How well do first-principles methods describe C4H7NO6P2S2 (P-1)?

Volume
- calculated, r2SCAN+rVV10: 10.53 Å³/atom
- experiment: 10.68 Å³/atom (193 K, diffraction)